First-principles data

[DFT (r2SCAN)] BaAgSn3 [I4mm]: mean atomic volume = 29 Å3/atom
[DFT (PBEsol)] rock-salt TiC [No. 225], +1% [110] uniaxial strain: N(E) within ~0.2 eV of EF = 0.151 states/eV per atom, mean carrier speed at the Fermi energy = 5.522 10⁵ m/s, strain energy = 1.246 meV per atom, σ_uniaxial (tensile > 0) = 4.235 GPa
[hybrid DFT (HSE06)] ZnAc2O4 [I4/mmm]: calculated minimum direct band gap = 4.356 eV, polycrystalline shear modulus in the Voigt-Reuss-Hill approximation = 69.04 GPa, polycrystalline Young's modulus (Hill) = 178.8 GPa, c11 = 243.1 GPa, c12 = 87.08 GPa, c13 = 101.3 GPa
[PET-MAD-S 1.6 (machine-learned potential)] RbRhTe2 [P-3m1]: bulk modulus = 45 GPa
[DFT (PBEsol)] SbGaPAs [No. 160]: E_form = 0.1 eV atom⁻¹
[SevenNet-0 (machine-learned potential)] PtAlO2 [No. 166] (remark: without LO-TO splitting): highest Γ-point phonon frequency = 706 cm-1
[hybrid DFT (HSE06)] Sc2CdIn [No. 225]: calculated electronic band gap = 0.0 eV
[rev-vdW-DF2] 1T-PtS2, applied [1-100]–[0001] shear of +2.25% (remark: without LO-TO splitting): highest Γ-point phonon frequency = 334 cm-1 [measured: PtS2 (P-3m1): highest zone-centre phonon = 343 cm⁻¹ (film, Raman)]